Computed values

When YAlN$_2$ (space group Pmc2$_1$, no. 26) is calculated with HSE06, the computed min. direct gap is 3.31 eV, the mass density is 4.34 g/cc and the energy relative to competing phases is 231 meV per atom.
When the NiMnO$_2$F$_2$(110) surface (space group P2/c, no. 13) is calculated with r²SCAN+U, the E$_{surf}$ is 0.86 J m-2.
We ran r2SCAN on Ni$_5$InAl$_4$ (space group P4/mmm, no. 123) and found that its cell volume per atom is 12.4 Å³/atom.
When W$_3$MoS$_8$ (space group P-6m2, no. 187) is calculated with HSE06, the computed min. direct gap is 1.87 eV. Measurements on Mo0.25W0.75S2 (alloy, P63/mmc) find a band gap of 2.27 eV (1 layer, 300 K, scanning tunnelling spectroscopy).
We ran r2SCAN on Ba$_2$CaTeO$_6$ (space group Fm-3m, no. 225) and found that its max. principal κ$_L$ (300 K, BTE, r2SCAN) is 3.29 W/m-K and its relative increase in r²SCAN κ$_{lat}$ at T = 300 K on removing phonon-isotope scattering is 0.87 %.
We ran r2SCAN on MgZn3Se4 (space group P-43m) and found that its E$_{form}$ is -0.99 eV/atom.
We ran Boltzmann equation in PET-OMat, on a structure that the potential relaxed and DFT didn't on Cu$_{11}$V$_6$O$_{26}$ (space group P-1, no. 2) (temperature: 300) (remark: without scattering by spins) and found that its lattice thermal conductivity along the b axis at 300 K from the Boltzmann transport equation with a machine-learning potential is 1.14 W/m-K and its lattice thermal conductivity along the c axis at 300 K (BTE, MLIP) is 1.75 W/m-K.
We ran r²SCANh on CdAlSbTe (space group Pca2$_1$, no. 29) and found that its E$_{form}$ is -0.45 eV/atom.
We ran r2SCAN on the Sm$_2$TlH$_2$(102) surface (space group I4/mmm, no. 139) and found that its E$_{surf}$ is 1.09 J m-2.
When Na$_3$Ag$_2$In$_9$ (space group Immm, no. 71) is calculated with r2SCAN, the E$_{form}$ is -0.17 eV/atom.
When NaInS2 (space group R-3m) is calculated with Boltzmann equation in r²SCAN+rVV10, the proportion of κ$_L$ due to wave-like phonon tunnelling at 300 K (Boltzmann equation, r2SCAN) is 5.09 %, the anisotropy factor κ$_{lat}$(max)/κ$_{lat}$(min) at T = 300 K from the BTE with the r2SCAN meta-GGA is 1.77, the smallest eigenvalue of the κ$_L$ tensor at 300 K (r2SCAN-BTE) is 2.14 W/m-K, the average frequency-normalised phonon linewidth at 300 K (Boltzmann transport, r2SCAN) is 3.17 % and the mean κ$_{lat}$ at T = 300 K obtained by solving the phonon Boltzmann equation with r2SCAN force constants is 3.24 W/m-K.
We ran r²SCAN+rVV10 on Dy$_2$TeSe$_2$ (space group Pnma, no. 62) and found that its orientation-averaged dn/dp is 29.76 10⁻³ per GPa, its maximum stress-optic coefficient is 22.02 per TPa, its maximum acousto-optic figure of merit M$_2$ for longitudinal waves is 95.41 10⁻¹⁵ s³/kg and its maximum n⁷p²/(ρv) for Brillouin scattering is 3146.9 10⁻⁹ m² s/kg.